| crystal | space group | method | volume [Å³/atom] | expt. |
|---|---|---|---|---|
| CsGaHP3O10 | Pca21 | r2SCAN meta-GGA | 14.4 | CsGaHP3O10 (C2): volume 14.22 Å³/atom (295 K, diffraction) |
| LaYSe2 | R3m | r2SCAN+rVV10 | 26.2 | - |
| ordered CuTe0.5S0.5 | R3m | r2SCAN meta-GGA | 20.7 | - |
| Nb6IrAl | Pm-3 | r2SCAN meta-GGA | 17.2 | - |
| NbNi4Ir | F-43m | r2SCAN meta-GGA | 12.0 | - |
| Ac2CuMnO6 | C2/m | r2SCAN+U | 12.2 | - |
| YAu3 | Pm-3n | r2SCAN meta-GGA | 20.0 | - |
| C2H3ClOS | Pnma | r2SCAN+rVV10 | 13.5 | volume 14.42 Å³/atom (150 K, diffraction) |
| ScPdP | P-62m | r2SCAN meta-GGA | 15.8 | - |
| MgW2O6 | Pmn21 | r2SCAN+U | 11.6 | - |
| CaAg2BiSb | P4/nmm | r2SCAN+rVV10 | 25.9 | - |
| Y5Rh2Pd | I4/mcm | r2SCAN meta-GGA | 24.1 | - |
| HfPd7As2 | I4/mmm | r2SCAN meta-GGA | 16.4 | - |
| Rb2PuO2F4 | C2/m | r2SCAN meta-GGA | 17.8 | - |
| MgAg2ZnIn | P3m1 | r2SCAN meta-GGA | 19.6 | - |
| LiTlSbBr6 | P312 | r2SCAN+rVV10 | 32.1 | - |
| Cs2PtPa3O12 | R-3m | r2SCAN meta-GGA | 19.4 | - |
| Nb14WGe | Cmmm | r2SCAN meta-GGA | 17.6 | - |
| Pt15ZnSn4 | P4/mmm | r2SCAN meta-GGA | 16.0 | - |
| Hg2CdTeSe2 | Cmc21 | r2SCAN+rVV10 | 30.7 | - |
| Y2MnRuSi2 | P-4m2 | r2SCAN meta-GGA | 18.9 | - |
| K3MoH8 | I-42m | r2SCAN meta-GGA | 13.7 | - |
| Y4BTe3 | Cmmm | r2SCAN+rVV10 | 26.9 | - |
| Ba3Pb2(BO3)3Cl | C2221 | r2SCAN meta-GGA | 16.7 | volume 16.68 Å³/atom (296 K, diffraction) |
| BiSeI | P21/m | r2SCAN+rVV10 | 35.9 | BiSeI (Pnma): volume 32.34 Å³/atom (293 K, diffraction) |
| Gd3NiSi2 | Pnma | r2SCAN meta-GGA | 22.4 | volume 22.32 Å³/atom (diffraction) |
| Ni6Sn2Si | P-62m | r2SCAN meta-GGA | 13.2 | - |
| RbTcO2F4 | P-421m | r2SCAN+rVV10 | 18.8 | - |
| Ba2Ag4Zn3In | P-4m2 | r2SCAN meta-GGA | 24.2 | - |
| TlFeVS3 | P21/m | r2SCAN meta-GGA | 21.0 | - |
| TaFe4Ga | F-43m | r2SCAN meta-GGA | 12.9 | - |
| Ag3AuCl8 | C2/m | r2SCAN+rVV10 | 24.2 | - |